HSE06 gives the (010) facet of SnTiS4 in #14 (9.2 Å thick) a calculated smallest direct gap of 1.320 eV.
r2SCAN-L gives Na3ScF6 in P21/c a calculated smallest direct gap of 7.347 eV.
When Al0.2In0.8P (P63mc) is measured, the band gap is 1.8 eV (nanostructure, 300 K, broad cathodoluminescence peak assigned to the shell). HSEsol predicts that AlIn4P5 in #119 has a calculated smallest direct gap of 1.699 eV and a hole mass (harmonic mean over directions) of 0.221 m_e.
r2SCAN+rVV10 gives a two-dimensional crystal of Bi2PbPo4 in #166 (1 layer thick) a calculated smallest direct gap of 1.060 eV.
TM predicts that the (110) facet of PbNiTh in #216 (9.3 Å thick) (remark: doubtful: the gap is so narrow that the bands may be crossed or inverted) has a calculated smallest direct gap of 0.140 eV.
HSE06 gives Ge2STe in #11 a calculated smallest direct gap of 1.151 eV.
PBEsol predicts that the (010) surface of SnGe4Te5 in Cm (4.2 Å film) has a calculated smallest direct gap of 0.426 eV.
HSE06 predicts that the (110) facet of ZrMgN2 in #141 (14.1 Å thick) has a calculated smallest direct gap of 1.865 eV.
HSE06 predicts that the (010) facet of Ba2CN2Br2 in #12 (4.6 Å thick) has a calculated smallest direct gap of 4.170 eV.
HSEsol gives the (100) facet of Zn2CdTe3 in #36 (13.1 Å thick) a calculated smallest direct gap of 2.437 eV.
HISS gives the (110) facet of Al2CS in #122 (10.6 Å thick) a calculated smallest direct gap of 2.574 eV.
HSE06 gives the (11-20) facet of Zn2HgS2Se in #160 (5.9 Å thick) a calculated smallest direct gap of 2.673 eV.
GLLB-SC predicts that the (11-20) surface of BeCdZnTe3 in P3m1 (4.3 Å film) has a calculated smallest direct gap of 3.752 eV.
vdW-DF3-opt2 gives the (10-10) facet of NaICl2 in #194 (3.8 Å thick) a calculated smallest direct gap of 1.965 eV.
PBEsol gives the (100) facet of BiScO3 in #14 (13.0 Å thick) a calculated smallest direct gap of 2.872 eV.
r2SCAN gives the (010) facet of HgPbBaO2Br2 in #8 (4.1 Å thick) a calculated smallest direct gap of 3.624 eV.
As measured, bulk BiTaO4 (P-1) has a band gap of 2.77 eV (powder, UV-visible diffuse reflectance). TM gives the (010) facet of bismuth tantalate in #8 (3.9 Å thick) a calculated smallest direct gap of 3.467 eV.
HSE06 gives SnCuScSe2Te in #63 a calculated smallest direct gap of 1.068 eV.
sX-LDA predicts that a (001)-oriented slab of AgRbS3 (film thickness ~10 Å, plane indexed on the ordered lattice, O replacing the outermost S atoms) has a calculated smallest direct gap of 2.012 eV.
HSE06 gives the (100) facet of lithium hexafluoroplatinate(IV) in #136 (9.3 Å thick) a calculated smallest direct gap of 1.069 eV.
HISS gives HgZn3S4 in P3m1 a calculated smallest direct gap of 2.328 eV.
HSEsol gives the (010) facet of TiCuTlTe3 in #11 (3.9 Å thick) a calculated smallest direct gap of 1.754 eV.
HSE06 predicts that the (100) surface of AgCuHgSiS4 in I-4 (5.5 Å film) has a calculated smallest direct gap of 2.220 eV.
HSE06 predicts that the (11-20) surface of CsBr3 in R-3m (9.6 Å film) has a calculated smallest direct gap of 3.024 eV.
Measurements on Cu2MgSiS4 (Pmn21) find a band gap of 3.2 eV (powder, UV/Vis/NIR diffuse reflectance). HSE06 predicts that Cu2MgSiS4 in #121 has a calculated smallest direct gap of 2.958 eV.
rVV10 gives a two-dimensional crystal of PoSbBr in #156 (2 layers thick) a calculated smallest direct gap of 0.542 eV.
HSE06 predicts that a two-dimensional crystal of Mo2STe3 in #12 (2 layers thick) has a calculated smallest direct gap of 1.491 eV.
TPSS gives LiNaTe in #62 a calculated smallest direct gap of 2.592 eV.
GW (G0W0@PBEsol) predicts that Al3PAs2 in #119 has a calculated smallest direct gap of 2.292 eV.
HSE06 predicts that the (110) facet of MgCaSrP2 in #36 (8.2 Å thick) has a calculated smallest direct gap of 1.464 eV.
LDA gives the (001) facet of BiCaO2Cl in #11 (14.9 Å thick) a calculated smallest direct gap of 3.778 eV.
As measured, BaTiO3 (tetragonal, P4mm) has a smallest direct gap of 3.05 eV (single crystal, 298 K, from k^2 extrapolation, optical absorption edge). HISS gives barium titanate in #12 a calculated smallest direct gap of 6.240 eV.